Simulation summary

When GeC4 in No. 160 is calculated with DFT (PBE), the lattice constant a is 2.850 Å, the lattice constant c is 35.09 Å, the density is 4.872 g/cm³ and the mean distance to the nearest neighbour is 1.636 Å.
When ordered Ge0.5SiSn0.5C in No. 156 is calculated with rVV10, the lattice constant a is 3.120 Å, the lattice constant c is 11.40 Å, the density is 4.689 g/cm³ and the mean distance to the nearest neighbour is 2.069 Å.
We ran DFT (PBE) on Mo3CrB3 in No. 63 and found that its lattice constant a is 3.107 Å, its lattice constant b is 8.618 Å and its lattice constant c is 11.05 Å.
We ran DFT (PBEsol) on Ta5TiC3Si3 in No. 8 (-1.5% biaxial strain parallel to (001)) and found that its lattice constant a is 19.06 Å, its lattice constant b is 3.081 Å, its lattice constant c is 5.618 Å, its density is 11.06 g/cm³, its mean distance to the nearest neighbour is 2.227 Å and its shortest distance from C to its first shell of neighbours is 2.072 Å.
We ran r²SCAN+D3(BJ) on ZrNBr in Pmmn (-0.8% biaxial strain in the (001) plane) and found that its lattice constant a is 3.581 Å, its lattice constant b is 4.072 Å, its lattice constant c is 8.759 Å, its density is 4.813 g/cm³, its mean distance to the nearest neighbour is 2.337 Å and its shortest distance from Zr to its first shell of neighbours is 2.129 Å. Experiment gives ZrNBr (Pmmn) a = 3.581, b = 4.116, c = 8.701 Å (diffraction, on the paper's own axes).
We ran DFT (PBE) on LiAgF2 in No. 122 and found that its lattice constant a is 5.174 Å, its density is 4.552 g/cm³, its mean distance to the nearest neighbour is 2.004 Å and its shortest distance from Ag to another atom is 2.384 Å.
We ran DFT (PBE) on galena (PbS) in Fm-3m and found that its lattice constant a is 6.007 Å, its density is 7.331 g/cm³ and its mean distance to the nearest neighbour is 3.004 Å. Experiment gives it a = 5.94 Å (300 K) and a density of 7.5 g/cm³ (cubic).
When Ge2BiSbTe5 in R3m (+0.8% biaxial strain in the (0001) plane) is calculated with rev-vdW-DF2, the lattice constant a is 4.294 Å, the lattice constant c is 53.26 Å, the density is 6.527 g/cm³, the mean distance to the nearest neighbour is 2.981 Å, the shortest distance from Bi to its first shell of neighbours is 3.090 Å and the longest distance from Bi to its first shell of neighbours is 3.214 Å.
We ran DFT (PBEsol) on ordered PbZr0.5Ti0.5O3 in No. 25 (-1% biaxial strain parallel to (001)) and found that its lattice constant a is 3.967 Å, its lattice constant b is 7.853 Å, its lattice constant c is 4.353 Å, its density is 7.952 g/cm³, its mean distance to the nearest neighbour is 2.027 Å and its shortest distance from Pb to its first shell of neighbours is 2.470 Å.
When rock-salt rubidium bromide is calculated with r2SCAN meta-GGA, the lattice constant a is 6.927 Å, the density is 3.305 g/cm³, the mean distance to the nearest neighbour is 3.463 Å, the shortest distance from Br to its first shell of neighbours is 3.463 Å and the longest distance from Br to its first shell of neighbours is 3.463 Å. As measured, it has a = 6.85 Å (rock-salt, 298 K) and a density of 3.358 g/cm³ (273 K).
We ran DFT (PBEsol) on AuBiTe2O8 in P2 (at 8 GPa) and found that its lattice constant a is 5.221 Å, its lattice constant b is 5.754 Å, its lattice constant c is 5.212 Å, its density is 8.394 g/cm³, its mean distance to the nearest neighbour is 1.985 Å and its shortest distance from Au to its first shell of neighbours is 2.226 Å.
We ran PBE+U on Sr2MnSeO6 in No. 12 and found that its lattice constant a is 7.868 Å, its lattice constant b is 8.006 Å, its lattice constant c is 5.573 Å and its β of the conventional cell is 134.9 °.
When ordered Sn0.25Ge0.25Si0.5O2 in No. 160 is calculated with DFT (PBE), the lattice constant a is 5.594 Å, the lattice constant c is 27.79 Å, the density is 2.484 g/cm³ and the mean distance to the nearest neighbour is 1.651 Å.
When Fe2PtBC in No. 63 is calculated with DFT (PBE), the lattice constant a is 2.761 Å, the lattice constant b is 11.44 Å and the lattice constant c is 12.50 Å.
We ran DFT (PBEsol) on TaW2Mo2C5 in No. 156 (P3m1 configuration, 20% heteroatomic pairs) and found that its lattice constant a is 2.919 Å, its lattice constant c is 14.16 Å, its density is 12.72 g/cm³ and its mean distance to the nearest neighbour is 2.186 Å.
We ran DFT (PBEsol) on InGaNSb in No. 156 (-3% biaxial strain parallel to (0001)) and found that its lattice constant a is 3.754 Å, its lattice constant c is 6.787 Å, its density is 6.420 g/cm³, its mean distance to the nearest neighbour is 2.167 Å, its shortest distance from Sb to its first shell of neighbours is 2.573 Å and its longest distance from Sb to its first shell of neighbours is 2.899 Å.